Crystal	Space group	System	Method	Remark	Result	measured
Co3CuAl4	P2/m	(110) facet, d_slab = 6.9 Å	DFT-PBEsol	-	surface energy 2.0 J/m²	-
LiBaP	P63/mmc	(11-20) facet, d_slab = 11.2 Å	DFT-PBEsol	-	ionization potential 3.0 eV	-
monoclinic NaSbS2	C2/c	(001) surface, 14.2 Å film	HSEsol	-	theoretical smallest direct gap 1.314 eV	NaSbS2 (alloy, Fm-3m): smallest direct gap 2.0 eV (film, optical absorption)
SrSi2-type BaSi2	-	Zr on the Ba site, 1/8 substitution	DFT-PBEsol	doubtful	net spin moment of the cell 0.510 μB; largest spin moment on one atom 0.168 μB	-
BaTeO4	P21/c	S on the O site (site 2 of 4), 1/32 substitution	evGW@r2SCAN	-	theoretical widest gap near the Fermi level 5.511 eV; theoretical gap between filled and empty levels 5.511 eV	-
AgNCO	R-3	-	hybrid DFT (HSE06)	-	lattice constant a 16.11 Å; lattice constant c 5.765 Å	a = 15.427, c = 5.726 Å (trigonal, single crystal, X-ray diffraction)
La2Zn2In	P4/mbm	neutral La interstitial, 30-atom cell	DFT (r2SCAN)	-	density of states within about 0.4 eV of the Fermi level 0.739 states/eV per atom	-
Al3BN2P2	P3m1	neutral N-site vacancy (next to 1 B), 32-site supercell, all Δμ = 0 relative to the elemental phases	MACE-MPA-0 (machine-learned potential)	-	formation energy 3.7 eV	-